Simulation summary

Na2H6SnSe6, sheet / PBE+D3(BJ) / mean electron effective mass 0.68 electron masses
ZrSiO₄ (space group Cmmm) / PBE / lattice constant a 6.413 Å / lattice constant b 6.612 Å / lattice constant c 2.982 Å / density 4.815 g/cm³ / mean distance to the nearest neighbour 1.866 Å [experimental value: ZrSiO4 (zircon, I41/amd): density = 4.56 g/cm³ (theoretical density)]
InGa5Te6, sheet, +1.2% biaxial strain in its plane / PBE0@PBE / calculated smallest direct gap 2.719 eV
rock-salt ScSb (space group Fm-3m) / PBE / bulk modulus 66 GPa [experimental value: bulk modulus = 58 GPa]
B2 RuAl (space group Pm-3m) / r2SCAN / volume 13.3 Å³ per atom [experimental value: volume = 13.39 Å³/atom (diffraction)]
Fe₆PtNi (space group P4/mmm), +1.5% uniaxial deformation along [110], cell otherwise fixed / SCAN / net magnetic moment 2.28 μB per atom
LiBiTi₂O₆ (space group P4/mmm) / r2SCAN / calculated band gap 2.44 eV
Al₄PAs₃ (space group Amm2), at the lattice parameters of Ga₄PAs₃ / LDA / hole mass (harmonic mean over directions) 0.263 m_e
SnCdZn₂O₄ (space group Pm) / vdW-DF-C09 / mean electron effective mass 0.51 electron masses
RbBSe3 (space group P21/c), +1.6% biaxial strain in the (100) plane, other dimensions held / PET-OMAD-S (machine-learned potential) / energy relative to the unstrained cell 1.976 meV/atom / mean in-plane stress, positive in tension 0.699 GPa
GeScSbSe2Te2 (space group I-4m2) / r2SCAN / formation energy -0.58 eV per atom
TaZnB4 (space group Pmmm), on the lattice of TaAlB4 / PBE / bulk modulus 270 GPa
GeSc₂Te₄, 2D sheet / PBEsol / electron affinity 4.56 eV
ZrO2 (space group P42/nmc), +3% biaxial strain in the (001) plane / PBE0@PBE / calculated band gap 6.18 eV [experimental value: unstrained ZrO2 (tetragonal, P42/nmc): band gap = 5.8 eV]
cubic BaTiO₃, (110) biaxial strain, ε = -3% / PBE / volume 12.4 Å³ per atom [experimental value: unstrained BaTiO3 (Pm-3m): volume = 13.14 Å³/atom (298 K, diffraction)]
CGeSi₁₄ (space group P-4m2) / PBEsol / formation energy 0.08 eV per atom
wurtzite GaP, uniaxial [1-100] strain of +0.5% / GW (G₀W₀@PBE) / calculated band gap 2.06 eV [experimental value: GaP (P63mc): band gap = 2.19 eV (nanostructure, film, 10 K, photoluminescence excitation)]
Fe3Co2Ni (space group P4/mmm) / r2SCAN / lattice constant a 2.858 Å / lattice constant c 8.382 Å / density 8.346 g/cm³ / mean distance to the nearest neighbour 2.450 Å / shortest distance from Co to its first shell of neighbours 2.444 Å / longest distance from Co to its first shell of neighbours 2.858 Å
Bi₄N₃F₃ (space group C2/m) / PBE / calculated band gap 0.00 eV
BaH₂ (space group Fm-3m) / PBEsol / energy relative to the Pnma structure 53.84 meV/atom
TiIn (space group Pm-3m) / vdW-DF-cx / mean Fermi velocity 2.314 10⁵ m/s
Sn₂CGe (space group P3m1) / vdW-DF / volume 24.5 Å³ per atom
SnSi2Ge3 (space group I-4m2) / PET-OMat-S (machine-learned potential) / lowest optical phonon at the zone centre (negative if imaginary) 61.83 cm⁻¹
C3Si (space group P-4m2), +2% biaxial strain in the (001) plane / HSE06 / calculated smallest direct gap 2.714 eV